DFT results

Pt₂SSe₃ (space group #8) was studied in rSCAN, where its calculated band gap equals 0.00 eV. Within GW (G₀W₀@r²SCAN), Te (space group #152) (-0.5% uniaxial strain along [0001]) is found to have a calculated band gap of 1.10 eV. Experimentally, unstrained Te (hexagonal, P3121) has a band gap of 0.32 eV (electrical conductivity). rock-salt SrSe (space group Fm-3m) (-3.6% biaxial strain in the (001) plane) was studied in HSE06, where its calculated band gap equals 2.93 eV. When unstrained SrSe (NaCl type, Fm-3m) is measured, the optical gap is 3.73 eV (300 K, absorption edge). Within rVV10+SOC, VHfS₂Te₂ (space group #164) is found to have a calculated band gap of 0.00 eV. Within ωB97X, AlGa₂PAs₂ (space group #156) (at 2 GPa) is found to have a calculated band gap of 6.28 eV. Zn₂Ir (space group #225) was studied in r2SCAN, where its calculated band gap equals 0.00 eV. When Zn2Ir (phase not stated) is measured, the band gap is 0 eV (a metal, no gap). GaAgMgSe₃ (space group #8) was studied in HISS, where its calculated band gap equals 1.66 eV. W₆Nb₄MoTa (space group #139) was studied in r2SCAN, where its calculated band gap equals 0.00 eV. GaIn₃P₂Sb₂ (space group #160) (+3.6% biaxial strain in the (0001) plane, other dimensions held) was studied in HSE06, where its calculated band gap equals 0.00 eV. Within r2SCAN, BiInO₄ (space group #13) is found to have a calculated band gap of 0.23 eV. Zr₂InScB₄ (space group #65) was studied in r2SCAN, where its calculated band gap equals 0.00 eV. Within HSE06, Ga4SiO8 (space group C2/m) is found to have a calculated band gap of 4.59 eV. In₂Cd₂O₅ (space group #160) (on the lattice of Zn2In2O5) was studied in HSE06, where its calculated band gap equals 1.93 eV. Mg3Ga2O6 (space group R3m) (-0.8% biaxial strain in the (0001) plane) was studied in r²SCANh, where its calculated band gap equals 4.20 eV. Within PBEsol0, SiP (space group #160) is found to have a calculated band gap of 1.40 eV. Experiment gives SiP (Cmc21) a band gap of 1.71 eV. BiIn₄Sb₃ (space group #215) was studied in CAM-B3LYP, where its calculated band gap equals 1.69 eV. Within r²SCAN+SOC, Zn₂AgY₃ (space group #123) is found to have a calculated band gap of 0.00 eV. AgZn2GaO4 (space group I-42m) was studied in PBEsol, where its calculated band gap equals 0.00 eV. Within DSH, Ag₃As₁₁ (space group #8) (+2% biaxial strain in the (001) plane, other dimensions held) is found to have a calculated band gap of 0.93 eV. alpha-GeTe (space group #160) was studied in r2SCAN (remark: doubtful), where its calculated band gap equals 0.84 eV. Experimentally, it has an optical gap of 0.8 eV (crystalline, approximate absorption edge, probably Burstein-shifted above the true gap). Sc3HfZr2Ni6 (space group C2/m) (-1% biaxial strain in the (001) plane) was studied in vdW-DF3-opt1, where its calculated band gap equals 0.00 eV. SnNbTiHf (space group #99) was studied in PBEsol+DMFT, where its calculated band gap equals 0.00 eV. Nb₄Ta₃Sc (space group #123) was studied in PBEsol, where its calculated band gap equals 0.00 eV. Within evGW@r²SCAN, frankdicksonite (BaF₂) (-0.8% biaxial strain in the (110) plane) is found to have a calculated band gap of 10.97 eV. In experiments on unstrained BaF2 (Fm-3m), the band gap is 10.5 eV.